Computed values

With DFT (r2SCAN), we obtain for Ru4Pt2NiAl7 (P4mm) (at 4 GPa) a lattice parameter a of 3.001 Å, a lattice parameter c of 20.34 Å, a density of 9.444 g/cm^3, an average nearest-neighbor distance of 2.538 Å, a minimum first-shell coordination distance d$_{min}$ of Al of 2.469 Å and a longest Al–neighbour distance in the first coordination sphere of 3.160 Å.
With DFT (PBE), we obtain for Sc$_5$In$_2$N$_7$ (I4/mmm, #139) (-2% biaxial strain in the (110) plane) an E(ε) − E(0) of 12.01 meV/atom and a direction-averaged in-plane stress σ$_{ip}$ (positive for tension) of -8.228 GPa.
Calculations on KSc$_2$AgO$_4$ (C2/m, #12) (-3% uniaxial strain along [100]) with DFT (PBEsol) yield a longest Ag–neighbour distance in the first coordination sphere of 2.425 Å and a ⟨ε$_⊥$⟩ of 0.904 %.
Calculations on a nanosheet of ordered WS$_{0.25}$Te$_{1.75}$ with rVV10 yield a DOS near E$_F$ (about ±0.2 eV) of 0.186 states/eV per atom.
Calculations on Sn$_2$Si$_4$C$_5$Ge (Pm, #6) (+2.4% uniaxial strain along [100]) with DFT (r2SCAN) yield an atomic volume of 13.4 Å^3/atom.
Calculations on NaAgO$_2$ (C2/m, #12) with PET-OMat-S (machine-learned potential) (remark: without LO-TO splitting) yield a highest-frequency Γ mode without LO–TO splitting of 554 cm⁻¹.
With PET-OMat-S (machine-learned potential), we obtain for Ru$_3$Ir$_2$Co (P-3m1, #164) (+0.75% uniaxial strain along [0001]) an E(ε) − E(0) of 1.233 meV/atom and a uniaxial stress (tension positive) of 3.810 GPa.
Calculations on Co$_2$InP (P2$_1$, #4) with DFT (PBEsol) (remark: doubtful: the average over energy may be far from the value at the Fermi level itself, and can even change the other way) yield a DOS near E$_F$ (about ±0.2 eV) of 0.432 states/eV per atom.
In experiments on NaSbO3 (Pnma), the volume is 11.21 Å³/atom (diffraction). With DFT (r2SCAN), we obtain for perovskite sodium antimonate (started as Pna21) an atomic volume of 11.3 Å^3/atom.
Calculations on Hf$_3$CrN$_4$ (C2/m, #12) (on the lattice of Ti3CrN4) with optB86b-vdW yield a magnetization M of 0.10 Bohr magnetons per atom.
Calculations on ordered Ga$_{0.75}$Al$_{0.25}$As$_{0.75}$Sb$_{0.25}$ (P3m1, #156) (+1.2% biaxial strain in the (10-10) plane) with PET-OMat-S (machine-learned potential) yield an atomic volume of 25.9 Å^3/atom.
With DFT (PBE), we obtain for Mn3Co3S8 (R-3m) (+2.4% biaxial strain in the (0001) plane, other dimensions held) a theoretical electronic band gap of 0.00 eV.
With rev-vdW-DF2, we obtain for PbGeBi$_2$ (R3m, #160) a DOS near E$_F$ (about ±0.2 eV) of 0.511 states/eV per atom and an average Fermi velocity of 7.159 10⁵ m/s.
Calculations on KCuO (P4/mmm, #123) with DFT (PBE) (remark: doubtful) yield a hole conductivity effective mass (directional harmonic mean) of 1.623 m_e.
With DFT (r2SCAN), we obtain for HfZrTiN$_3$ (P3m1, #156) (+2.4% biaxial strain in the (0001) plane, other dimensions held) a DOS near E$_F$ (about ±0.2 eV) of 0.367 states/eV per atom, an E(ε) − E(0) of 22.76 meV/atom and a direction-averaged in-plane stress σ$_{ip}$ (positive for tension) of 13.41 GPa.
Calculations on CrB-type HfAl (Cmcm) with MS2 yield a DOS near E$_F$ (about ±0.2 eV) of 0.540 states/eV per atom and an average Fermi velocity of 5.030 10⁵ m/s.